{"formula": "4H-ZnS", "sg": "P63mc", "case": "+1.6% biaxial strain in the (0001) plane", "lab value": "unstrained ZnS (F-43m): highest zone-centre phonon = 277 cm⁻¹ (Raman scattering at room temperature)", "xc": "PBE", "remark": "without LO-TO splitting", "top zone-centre optical mode [cm^-1]": 319}
{"formula": "Ge3Si", "sg": "P63mc, hexagonal", "case": "(0001)-plane biaxial strain: -0.8%", "xc": "PBEsol", "remark": "without LO-TO splitting", "top zone-centre optical mode [cm^-1]": 403}
{"formula": "wurtzite MgO", "sg": "P63mc, hexagonal", "case": "(11-20)-plane biaxial strain: +3%", "lab value": "unstrained MgO (rocksalt, Fm-3m): highest zone-centre phonon = 396 cm⁻¹ (single crystal, 300 K, infrared spectroscopic ellipsometry)", "xc": "PBEsol", "remark": "without LO-TO splitting", "top zone-centre optical mode [cm^-1]": 514}
{"formula": "cubic CaMoO3", "case": "at 12 gigapascals", "xc": "PBE", "remark": "without LO-TO splitting", "top zone-centre optical mode [cm^-1]": 745}
{"formula": "FeCoNi", "sg": "I4mm, tetragonal", "xc": "EAM (force field)", "remark": "without LO-TO splitting", "top zone-centre optical mode [cm^-1]": 273}
{"formula": "TiSi", "sg": "Cmmm, orthorhombic", "case": "under uniaxial strain of +2% in the [010] direction, other dimensions fixed", "xc": "MACE-MPA-0 (machine-learned potential)", "remark": "without LO-TO splitting", "top zone-centre optical mode [cm^-1]": 367}
{"formula": "cubic SrZrO3", "case": "at 5 gigapascals", "xc": "PET-OMat-S (machine-learned potential)", "remark": "without LO-TO splitting", "top zone-centre optical mode [cm^-1]": 580}
{"formula": "Ga2TeSe", "case": "two-dimensional structure, under an in-plane biaxial strain of +3%", "xc": "MACE-MPA-0 (machine-learned potential)", "remark": "without LO-TO splitting", "top zone-centre optical mode [cm^-1]": 249}